First-principles data

Within LDA, K2BiAsSnS6 (P3) (+3% biaxial strain in the (0001) plane, other dimensions held) is found to have an effective mass of electrons of 0.75 m_0. Within PBEsol, a free-standing 2D crystal of BN (+1.5% biaxial strain in its plane) is found to have a lowest zone-center optical phonon frequency (negative if imaginary) of 806.4 cm^-1. Within SevenNet-0 (machine-learned potential), VSi3 (Pm-3n) is found to have a volume of 13 Å³ per atom. Within PBEsol, ZrMoN2 (R-3m) (+1.5% biaxial strain in the (0001) plane) is found to have a calculated band gap of 0.0 eV. Within HSE06, Ge9Si (R3m) is found to have a calculated Eg^dir of 0.902 eV. Within LDA, MgZnGe2O6 (R3) is found to have a bulk modulus of 197 GPa. Within r2SCAN+D3(BJ)-ATM, Hf3Mo3C2N4 (P-3m1) is found to have a volume of 11 Å³ per atom. Within PBE, SrPbZr2O6 (Pmm2) is found to have a formation energy of -2.8 eV per atom. HfTiO4 (R-3m) was studied in TPSS (remark: doubtful: it includes the strain energy of another functional's geometry), where its formation energy equals -3.2 eV per atom. When HfTiO4 (orthorhombic alpha-PbO2 type, disordered, Pbcn) is measured, the formation enthalpy is -2034 kJ/mol (powder, 298 K, oxide-melt solution calorimetry with tabulated oxide enthalpies). PbSi2N4 (I-42d) (on the lattice of GeSi2N4) was studied in PBE, where its mean nearest-neighbour distance equals 1.757 Å and its mean distance d_avg of the 4 nearest atoms from the Pb site equals 2.063 Å. Within PBEsol, SrAl2TiO6 (P4/mmm) (on the lattice of SrAl2ZrO6) is found to have an effective mass of electrons of 0.90 m_0. Zr8C3N5 (C2/m) (C2/m order with 46% unlike pairs) was studied in PET-OMat-S (machine-learned potential), where its relative energy vs. Cm ordering equals -5.005 meV atom⁻¹. CdAl2Se2Te2 (C2) was studied in LAK (remark: doubtful: it includes the strain energy of another functional's geometry), where its formation energy equals -0.7 eV per atom. Within PBE, HfZrSi2O8 (Cmm2) (on the lattice of HfZrTi2O8) is found to have a hole effective mass (harmonic mean over directions) of 2.742 m_0. Li2NbBiO6 (R-3) (-2% biaxial strain in the (11-20) plane) was studied in PBEsol, where its lattice constant c equals 14.02 Å, its crystallographic density Dx equals 6.269 g/cm3, its mean nearest-neighbour distance equals 1.939 Å, its minimum distance from O to its nearest neighbors equals 1.912 Å, its longest O bond length in the first coordination shell equals 2.100 Å and its ε⊥ (normal to the (11-20) plane) equals 1.369 %. TiNb3Cu6Al2 (P-3m1) (on the lattice of TiNb3Ru6Al2) was studied in r2SCAN, where its DOS within ~0.4 eV of EF equals 0.683 states/eV per atom.